* WCa2O5 (C2, No. 5): PBEsol B_0 87 GPa
* GaInN2 (P-4m2, No. 115), -1% biaxial strain in the (100) plane: optB88-vdW calculated minimum direct energy gap 0.448 eV [observed: In0.5Ga0.5N (alloy, wurtzite, P63mc): band gap = 1.75 eV (film, 295 K, optical absorption)]
* RhAs (P63/mmc, No. 194): HISS density of states within about 0.2 eV of the Fermi energy 0.417 states/eV per atom, average electron speed at the Fermi level 8.018 10⁵ m/s
* trigonal BaSi2 (P-3m1): HSE06 atomic volume 25.4 Å³ per atom [observed: volume = 25.20 Å³/atom (diffraction)]
* Cu2CaSiSe2Te2 (C2, No. 5): PBEsol (remark: doubtful: it relaxed to a cell whose proportions differ from the given one's by over 8%) average electron effective mass 0.33 m₀
* AlN (Fm-3m, No. 225): TASK calculated band-gap energy 6.61 eV [observed: AlN (P63mc): band gap = 6.0 eV (direct)]
* AlNb (Fd-3m, No. 227): HSE06 calculated band-gap energy 0.00 eV
* AlTi2C (R-3m, No. 166): LDA atomic volume 13.3 Å³ per atom
* BiTlMgCl6 (P312, No. 149): LDA harmonic mean of the directional hole effective masses 2.686 m₀
* LaSn2 (P-3m1), on the lattice of SrSn2: PET-MAD-S 1.6 (machine-learned potential) (remark: without LO-TO splitting) highest-frequency Γ mode without LO–TO splitting 146 cm-1
* BiAuNaCs (Ama2, No. 40): PBEsol (remark: doubtful) average electron effective mass 0.21 m₀
* Zr3NbAl2C2 (P3m1): PBEsol calculated band-gap energy 0.00 eV
* GaKO2 (P63/mmc, No. 194), on the lattice of KScO2: LDA calculated minimum direct energy gap 2.608 eV
* CuAgLa2 (P4/mmm, No. 123): PET-OMat-S (machine-learned potential) lowest zone-centre optic mode frequency (negative when imaginary) 53.24 cm-1
* rhombohedral double perovskite TaBiBa2O6: r²SCAN+D3(BJ)-ATM ε_s 98.2
* CdGa (P-6m2), on the lattice of MgGa: TPSS (remark: doubtful) average electron speed at the Fermi level 12.98 10⁵ m/s